HISS run on TaNbNi2Si2 (Pmn21), at 12 GPa finished: volume = 12.5 Å³/atom
PET-OMat-S (machine-learned potential) run on Cu2SrSe2 (C2/c) finished: volume = 23.4 Å³/atom
HSE06 hybrid DFT run on In2RuAlO6 (R-3), on the lattice of Bi2RuAlO6 finished: largest spin moment on one atom = 0.895 μB
DFT (PBEsol) run on In2TeSe (Fmmm), (010)-plane biaxial strain: -2.25%, cell clamped out of plane finished: energy relative to the unstrained cell = 7.648 meV/atom, mean in-plane stress, positive in tension = -1.829 GPa
r2SCAN meta-GGA run on Al2RuNiLa (P4/nmm) finished: volume = 18.3 Å³/atom
DFT-LDA run on Ru4WTi5 (P4/mmm) finished: density of states within about 0.2 eV of the Fermi level = 0.480 states/eV per atom
DFT (PBEsol) run on Al4Pt2V (R-3m) (remark: not the ground state) finished: bulk modulus = 158 GPa
LAK run on Al3YB4O12 (R32), 16 GPa finished: calculated smallest direct gap = 6.513 eV; vs experiment: Al3YB4O12 (R32) at ambient pressure: optical gap = 7.5 eV (ultraviolet transmission cutoff)
B1WC run on BaCoSe2O8 (R-3), spins up-up-down finished: net magnetic moment = 0.08 μB/atom
HSE06 hybrid DFT run on PbSn2HgSe4 (P2/m) finished: density of states within about 0.4 eV of the Fermi level = 0.165 states/eV per atom
SevenNet-0 (machine-learned potential) run on In2Ni3PdZr2 (P-4m2) (remark: doubtful: it relaxed to a cell whose proportions differ from the given one's by over 8%) finished: formation energy = -0.48 eV/atom
MACE-MPA-0+D3(BJ) (machine-learned potential) run on Cd3ZnS3Se (Amm2) finished: formation energy = -0.66 eV/atom
PET-MAD-S 1.6 (machine-learned potential) run on Sn2CdNa6 (C2/m), (100) biaxial strain, ε = -1% finished: volume = 28.4 Å³/atom
r2SCAN meta-GGA run on Mg4SSe2Te (Aem2) finished: median energy of the optical transitions = 6.536 eV, energy relative to the I-42m order = 5.850 meV/atom
PET-OMAD-S+D3(BJ) (machine-learned potential) run on BeO (P42/mnm), -0.5% biaxial strain in the (001) plane finished: lowest optical phonon at the zone centre (negative if imaginary) = 146.7 cm⁻¹
r2SCAN meta-GGA run on Be3Hg2SSe4 (R3m) finished: hole mass (harmonic mean over directions) = 0.264 m_e
TASK run on PbBa4SeI2 (P2/m) finished: median energy of the optical transitions = 4.200 eV
r²SCAN0 run on Al4In2As5Sb (P3m1), (0001) biaxial strain, ε = +1% finished: calculated smallest direct gap = 2.056 eV
r2SCAN meta-GGA run on NiFe3 (Cmmm) finished: net magnetic moment = 2.20 μB/atom
PET-OMat-S (machine-learned potential) run on KTaO3 (Pm-3m) finished: shear modulus (Hill average) = 120.9 GPa, Young's modulus (Hill average) = 297.7 GPa, elastic constant C11 = 407.8 GPa, elastic constant C12 = 72.94 GPa, elastic constant C44 = 97.03 GPa, Poisson's ratio (Hill average) = 0.231; vs experiment: shear modulus = 124 GPa, Young's modulus = 316 GPa, C11 = 393.6 GPa, C12 = 103 GPa (cubic, single crystal, 298 K), C44 = 109 GPa (cubic, single crystal, 298 K), Poisson's ratio = 0.27
DFT-LDA run on TiC (P63/mmc), at 8 GPa finished: density of states within about 0.2 eV of the Fermi level = 0.257 states/eV per atom, mean Fermi velocity = 4.296 10⁵ m/s
HSE06 hybrid DFT run on Al6GaNAs6 (Cm) finished: calculated band gap = 1.04 eV
MACE-MPA-0 (machine-learned potential) run on MoPSb (Cmc21) finished: volume = 17.7 Å³/atom
PET-OMat-S (machine-learned potential) run on Hf6Bi2As (P-62m), on the lattice of Hf6Sb2As finished: elastic constant C44 = 68.99 GPa, Poisson's ratio (Hill average) = 0.368, longitudinal speed of sound in a polycrystal = 3.622 km/s, transverse speed of sound in a polycrystal = 1.654 km/s, elastic Debye temperature = 200.9 K
DFT-LDA run on Pd3Ir (Pm-3m) finished: bulk modulus = 272 GPa
HSE06 hybrid DFT run on BiLi9Sb2 (Immm), (001) biaxial strain, ε = +1.5% finished: lattice constant a = 4.718 Å, lattice constant b = 6.651 Å, lattice constant c = 13.90 Å, density = 3.921 g/cm³, mean distance to the nearest neighbour = 2.839 Å, shortest distance from Li to its first shell of neighbours = 2.828 Å
SevenNet-0 (machine-learned potential) run on UCaSi4 (C2/c) finished: volume = 19.2 Å³/atom
DFT (PBEsol) run on Pd4NdCa3 (P4/mmm) finished: net magnetic moment = 0.43 μB/atom
r2SCAN meta-GGA run on Ti3ZrB2 (P1), ordered, space group P1, 46% unlike pairs finished: formation energy = -0.51 eV/atom
PET-OMat-S (machine-learned potential) run on CrIn2TeO8 (Cmmm) finished: lowest optical phonon at the zone centre (negative if imaginary) = 63.41 cm⁻¹
PET-MAD-S 1.6+D3(BJ) (machine-learned potential) run on BaKP (F-43m) (remark: without LO-TO splitting) finished: highest zone-center phonon frequency = 189 cm-1
DFT (PBEsol) run on Ba6MgLi (I4/mmm) finished: elastic constant C33 = 15.58 GPa, elastic constant C44 = 10.13 GPa, Poisson's ratio (Hill average) = 0.201, longitudinal speed of sound in a polycrystal = 2.377 km/s, transverse speed of sound in a polycrystal = 1.453 km/s, elastic Debye temperature = 130.1 K